tetragonal PbSe₅Zn₄ [I4/mmm] (pressure: 4 GPa) was studied in GGA-PBEsol, where its cell volume per atom equals 19.6 Å^3/atom.
Mn3Co2PtGe6 [Cmmm] was studied in PET-OMat-S (machine-learned potential), where its cell volume per atom equals 15.3 Å^3/atom.
Within PET-OMAD-S (machine-learned potential), AuCdSn2 [P-6m2] (P-6m2 order with 50% unlike pairs) is found to have a cell volume per atom of 24.3 Å^3/atom.
Within GGA-PBEsol, rhombohedral GeI₃Tl [R3m] (+0.8% uniaxial strain parallel to [0001]) is found to have a cell volume per atom of 39.7 Å^3/atom.
Within GGA-PBE, tetragonal CrMoO₆ [P4/mmm] (pressure: 7.5 GPa) is found to have a cell volume per atom of 12.6 Å^3/atom.
Within vdW-DF, orthorhombic Si₃Sn₇ [Imm2] is found to have a cell volume per atom of 27.7 Å^3/atom.
rhombohedral As₂PbRu [R3m] (pressure: 4 GPa) was studied in GGA-PBEsol, where its cell volume per atom equals 23.6 Å^3/atom.
Within rev-vdW-DF2, V2CoNiSi8 [R3m] is found to have a cell volume per atom of 14.1 Å^3/atom.
Within SevenNet-0 (machine-learned potential), tetragonal Fe₂PdZn [P4/mmm] (remark: not the ground state) is found to have a cell volume per atom of 13.9 Å^3/atom.
monoclinic Ca₂FeO₆Sb [P2₁/m] was studied in GGA-PBE (remark: not the ground state), where its cell volume per atom equals 12.1 Å^3/atom.
orthorhombic Ni₃Sn₂Zn₃ [Pmm2] was studied in MACE-MPA-0 (machine-learned potential), where its cell volume per atom equals 14.9 Å^3/atom.
In experiments on Te (P3121), the volume is 33.77 Å³/atom (diffraction). Within DFT-LDA, trigonal Te is found to have a cell volume per atom of 31.0 Å^3/atom.
monoclinic GeNi₄Si₃ [Pm] was studied in GGA-PBE, where its cell volume per atom equals 12.6 Å^3/atom.
Within PBE+D3(BJ), cubic Al₃Cu [Pm-3m] is found to have a cell volume per atom of 14.5 Å^3/atom.
Within PBE+D3(BJ), trigonal B₅Sb₈Sc₃ [P3m1] is found to have a cell volume per atom of 19.7 Å^3/atom.
Within SevenNet-l3i5 (machine-learned potential), tetragonal Na₂NbO₆Ta [P4/m] is found to have a cell volume per atom of 12.4 Å^3/atom.
monoclinic ReW₃ [P2/m] (+2% (001) biaxial strain) was studied in EAM (force field), where its cell volume per atom equals 15.5 Å^3/atom.
As measured, unstrained BO4P (I-4) has a volume of 10.38 Å³/atom (diffraction). Within GGA-PBEsol, cristobalite-type BO₄P (+1.5% (001) biaxial strain) is found to have a cell volume per atom of 10.9 Å^3/atom.
rhombohedral Ge₂Si₂Sn [R3m] (pressure: 2 GPa) was studied in PET-OMat-S (machine-learned potential), where its cell volume per atom equals 24.0 Å^3/atom.
Within PBE+D3(BJ), rhombohedral Sc₂Se₂Te [R3m] (-1.5% (0001) biaxial strain) is found to have a cell volume per atom of 24.1 Å^3/atom.
monoclinic Br₂P₂PtV₂ [C2/m] (+2% uniaxial strain parallel to [100]) was studied in SevenNet-l3i5 (machine-learned potential), where its cell volume per atom equals 19.6 Å^3/atom.
monoclinic Ag₃Cl₄Li [C2/m] was studied in GGA-PBE, where its cell volume per atom equals 21.0 Å^3/atom.
Within GGA-PBEsol, rhombohedral C₂CrTi [R-3m] (+1% (0001) biaxial strain) is found to have a cell volume per atom of 9.1 Å^3/atom.
In the lab, Sr (Fm-3m) shows a volume of 56.32 Å³/atom (diffraction). cubic Sr [Fm-3m] was studied in r²SCAN+D4, where its cell volume per atom equals 56.2 Å^3/atom.